First-principles data

Compound; Symmetry; Case; Theory; Remark; Result; lab value
RuNi3Cu4; Cmm2, #35; -; DFT-HSE06; doubtful; energy of formation 0.08 eV per atom; -
Heusler MnFe2Si; -; +1% (001) biaxial strain; DFT-HSE06; -; calculated band gap 0.00 eV; -
ordered CaS0.25Se0.75; R-3m, #166; -; MS-PBEl; -; energy of formation -2.11 eV per atom; -
ZnSn3O4; I4mm, #107; -; DFT-r2SCAN; -; hole mass (harmonic mean over directions) 1.010 m_e; -
PbZrO3; Amm2, #38; +1.5% axial strain along [001] at fixed cross-section; DFT-HSE06; -; mean electron mass 0.36 electron masses; -
TiReS4; -; sheet; DFT-r2SCAN; doubtful; lattice constant a 3.199 Å; -
NiAs-type MgTe; P63/mmc; +1% uniaxial strain along [1-100], other dimensions held; GLLB-SC; -; mean electron mass 0.32 electron masses; -
Ca3Ag2Sn; P4/mmm; -; DFT-r2SCAN; -; energy of formation -0.44 eV per atom; -
Cd4ZnS5; R3m; -; vdW-DF2; -; hole mass (harmonic mean over directions) 0.329 m_e; -
Sr4ZnCdPb4O2S12; P-4; -; r2SCAN+rVV10; -; mean electron mass 0.21 electron masses; -
alpha-MnMoO4-type CrVO4; C2/m, #12; P = 4.5 GPa; DFT-PBEsol; -; volume 11.2 Å³ per atom; CrVO4 (C2/m) at ambient pressure: volume 11.66 Å³/atom (293 K, diffraction)
BeO; P42/mnm; +2% biaxial strain in the (100) plane; DFT-PBEsol; -; "onset of strong absorption (10 per μm) 7.559 eV; reflectance at 589 nm 7.570 %; refractive index at 589 nm 1.759; extinction coefficient at 589 nm 0.000; refractive index at 193 nm 1.976; extinction coefficient at 193 nm 0.000"; unstrained BeO (hexagonal, P63mc): refractive index 1.72 (at 589 nm)
BaNbAs2; P63/mmc, #194; -; vdW-DF2; -; density of states within about 0.2 eV of the Fermi level 0.796 states/eV per atom; -
ZrIrSi; Pnma, #62; using the NbIrSi cell parameters; rev-vdW-DF2; -; calculated band gap 0.00 eV; unstrained ZrIrSi (Pnma): band gap 0 eV (a metal, no gap)
ZrHf2S; Cmcm, #63; -; PET-OMat-S (machine-learned potential); -; volume 19.2 Å³ per atom; -
Cs2Rb2AuBr2Cl; P2/m, #10; -; DFT (LDA); -; calculated smallest direct gap 3.361 eV; -
Cs2LiAlH6; Fm-3m, #225; using the Rb2LiAlH6 cell parameters; DFT-HSE06; -; "mean distance to the nearest neighbour 2.041 Å; mean distance from the Cs site to its 12 nearest neighbours 2.861 Å"; -
Sb2RuFeO6; P4/mmm, #123; -; DFT-PBEsol; -; volume 11.6 Å³ per atom; -
orthorhombic WO3; Pbcn, #60; -3% biaxial strain parallel to (001), zero out-of-plane strain; DFT-PBEsol; -; "energy relative to the unstrained cell 9.723 meV/atom; mean in-plane stress, positive in tension -3.338 GPa"; -
BaSnZr2O6; Amm2, #38; -; DFT-PBEsol; -; calculated smallest direct gap 3.395 eV; -
Zr2MnIn; P4/mmm, #123; -; DFT-r2SCAN; doubtful: differences from other cells or methods may come from unequal k-meshes, smearings or other settings; "shear modulus (Hill average) 46.74 GPa; Young's modulus (Hill average) 124.7 GPa; elastic constant C44 44.21 GPa"; -
Cs3BiAs6Se12; P-3, #147; -; MS1; doubtful: it includes the strain energy of another functional's geometry; energy of formation -0.50 eV per atom; -
Mo3Pt5; Pbam, #55; -; SevenNet-0 (machine-learned potential); -; volume 15.6 Å³ per atom; -
Pt5ZnP; P4/mmm, #123; P = 2.5 GPa; DFT-r2SCAN; -; volume 14.9 Å³ per atom; -